Na<sub>2</sub>CuF<sub>4</sub> (P2<sub>1</sub>/c), (100) plane strained biaxially by +1.5%
functional: PBEsol
largest single-site spin moment (m<sub>max</sub>): 0.694 Bohr magnetons
E<sub>strain</sub>: 0.959 meV/atom
average in-plane normal stress (+ tensile, − compressive): 1.234 GPa

HfZrW<sub>2</sub>Mo<sub>2</sub> (Imm2), (001) biaxial strain, ε<sub>∥</sub> = +2.25%, ε<sub>⊥</sub> = 0
functional: PBE+SOC
density of states N(E) averaged over approximately E<sub>F</sub> ± 0.2 eV: 0.515 states/eV per atom

CdMgCl4, sheet
functional: PBE
CBM depth below vacuum: 3.82 eV

W<sub>3</sub>Co<sub>2</sub>Ni (P-3m1)
functional: EAM (force field)
frequency of the lowest Γ-point optical mode (negative values denote imaginary frequencies): 106.8 cm-1

BN (F-43m)
functional: PBE
incompressibility: 371 GPa
lab value: bulk modulus 400 GPa (zinc blende, Brillouin scattering)

Al<sub>2</sub>ZnO<sub>4</sub> (R3m)
functional: PBE
average volume per atom: 10.1 Å3/atom
lab value: Al2ZnO4 (Fd-3m): volume 9.44 Å³/atom (diffraction)

hcp Cd (P6<sub>3</sub>/mmc), (10-10) plane strained biaxially by -4.5%
functional: r2SCAN
remark: doubtful; without LO-TO splitting
highest optical phonon frequency at Γ: 120 cm-1

CdZnAl4O8 (F-43m)
functional: vdW-DF-cx
E<sub>f</sub>: -2.70 eV/atom

ZrTiC2 (P4/mmm)
functional: r2SCAN
incompressibility: 238 GPa

TaW<sub>2</sub>Mo (P2/m), (001) plane strained biaxially by +1.5%
functional: EAM (force field)
E<sub>strain</sub>: 10.31 meV/atom
average in-plane normal stress (+ tensile, − compressive): 6.652 GPa

ordered GaSe<sub>0.5</sub>S<sub>0.5</sub> (P-6m2), P-6m2 chemical order, 0% hetero-pairs
functional: PBE+D3(BJ)
E<sub>f</sub>: -0.64 eV/atom

Sr<sub>2</sub>TiSnO<sub>6</sub> (I4/m), uniaxial strain ε = +2% along [001]
functional: rigid-ion Morse (force field)
average volume per atom: 12.8 Å3/atom